Pb₂ZrTiO₆ (I4mm) was studied in PBE (remark: doubtful), where its ρ equals 7.663 g/cm^3, its average nearest-neighbor distance ⟨d_NN⟩ equals 2.053 Å, its a-axis length equals 5.701 Å, its lattice parameter c equals 8.659 Å, its mean Ti NN distance equals 1.803 Å and its mean Zr NN distance equals 1.931 Å.

A v_Cd⁰ center (site 4 of 4) in Cd₄Hg₂STe₅ (P3m1) (supercell of 36 atoms) was studied in PBE, where its calculated HOMO-LUMO energy gap ΔE_HL equals 0.000 eV.

A Si_Al center in ScAlN₂ (P3m1) (16.7% Si-doped) was studied in PBE (remark: doubtful: the moment doesn't fit the electron count, so bands are partly filled on this k-mesh), where its total magnetic moment per cell equals 0.614 μ_B and its maximum local spin moment equals 0.074 μ_B.

Within PBE, the (100) surface of Co2Al5 (C2/m) (8.4 Å film) is found to have a density of electronic states g(E) within roughly 0.2 eV on either side of the Fermi level of 0.424 states/eV per atom.

Within HSE06+D3(BJ), a (10-10)-oriented surface of 2H delafossite GaCuO₂ (13.1 Å thick) is found to have an ionization potential (IP) of 5.8 eV.

Within PBE, Ge₃Si₃N₈ (R-3m) is found to have an elastic stiffness c33 of 601.1 GPa, an elastic stiffness c44 of 176.1 GPa, a ν (Hill average) of 0.188, an empirically estimated Vickers hardness of 30.34 GPa, a longitudinal sound velocity v_l (polycrystalline) of 9.961 km s⁻¹ and an isotropic aggregate V_S of 6.176 km s⁻¹.

Within LDA, a two-dimensional crystal of 1T-PtSe₂ (4-layer-thick film) (remark: doubtful) is found to have a density of electronic states g(E) within roughly 0.2 eV on either side of the Fermi level of 0.205 states/eV per atom.

Within PBE, a v_Mo⁰ center in a sheet of MoS₂ (supercell of 36 atoms at an in-plane biaxial strain of +1.5%) is found to have an electron affinity χ of 5.5 eV.

A (100)-oriented surface of PtPdGeSi (Pmn2₁) (7.2 Å thick) was studied in PBEsol, where its density of electronic states g(E) within roughly 0.2 eV on either side of the Fermi level equals 0.386 states/eV per atom.

Within PET-MAD-S 1.6 (machine-learned potential), Ag10P2S8ICl3 (Cm) is found to have a formation energy from the elements of -0.4 eV per atom.

A (110)-oriented surface of ferroelectric NaNO₂ (6.1 Å thick) was studied in MACE-MPA-0 (machine-learned potential), where its surface energy σ equals 0.2 J/m².

Within HSE06, the (100) surface of BaBiO2Cl (Cmcm) (8.7 Å film) is found to have a calculated bandgap of 2.5 eV. Experiment gives bulk BaBiO2Cl (Cmcm) a band gap of 3.71 eV (powder, UV-vis diffuse reflectance).

A (11-20)-oriented surface of AgBiS₂ (R-3m) (4.0 Å thick) was studied in PBE, where its calculated bandgap equals 1.3 eV. In the lab, bulk AgBiS2 (alloy, Fm-3m) shows a band gap of 0.79 eV (photothermal deflection spectroscopy).

Within PBEsol, a (010)-oriented surface of Co₃Al₄ (Cm) (4.1 Å thick) is found to have a density of electronic states g(E) within roughly 0.2 eV on either side of the Fermi level of 1.330 states/eV per atom.

Within PBE, a (11-20)-oriented surface of Al₂PAs (R3m) (11.8 Å thick) (remark: doubtful: it includes the strain energy of another functional's geometry) is found to have a surface energy σ of 0.8 J/m².

CdCl2 (P-4m2) was studied in r2SCAN+D3(BJ), where its a-axis length equals 4.074 Å, its ρ equals 3.624 g/cm^3 and its average nearest-neighbor distance ⟨d_NN⟩ equals 2.482 Å. In experiments on CdCl2 (R-3m), the density is 4.05 g/cm³ (given as relative density).